First-principles data

HISS run on Hf2TiSSe5 (P3m1) finished: computed energy gap = 0.92 eV
DSH run on InAl2N3 (P3m1), at 3 GPa finished: computed energy gap = 2.74 eV
hybrid DFT (HSE06) run on SrAuAs (P63/mmc) finished: computed energy gap = 0.00 eV
hybrid DFT (HSE06) run on Al2Ag2MgBa (P-3m1) finished: computed energy gap = 0.00 eV
optB86b-vdW run on Sn4Cu2In (R-3m), (11-20)-plane biaxial strain: +2%, cell clamped out of plane finished: computed energy gap = 0.00 eV
DFT-PBEsol run on Hf3Si2 (P4/mbm), -2% equibiaxial strain in (110) finished: computed energy gap = 0.00 eV
hybrid DFT (HSE06) run on VMg3O4 (P2/c), -1.2% equibiaxial strain in (100) finished: computed energy gap = 3.46 eV
hybrid DFT (HSE06) run on Ta3Pd2Zn (P4mm), on the lattice of Zr3Pd2Zn finished: computed energy gap = 0.00 eV
HLE17 run on TiHf4S6Se4 (P3m1), uniaxial [1-100] strain of -1% finished: computed energy gap = 0.44 eV
HISS+SOC run on Be2Si2P3Sb (C2) finished: computed energy gap = 1.60 eV
HISS run on IrCr2 (Cmcm), +3.38% shear deformation between [100] and [010] finished: computed energy gap = 0.00 eV
DFT (LDA) run on Ni3In (P63/mmc), -2.4% uniaxial strain along [1-100], other dimensions held finished: computed energy gap = 0.00 eV; vs experiment: unstrained Ni3In (P63/mmc): band gap = 0 eV (a metal, no gap)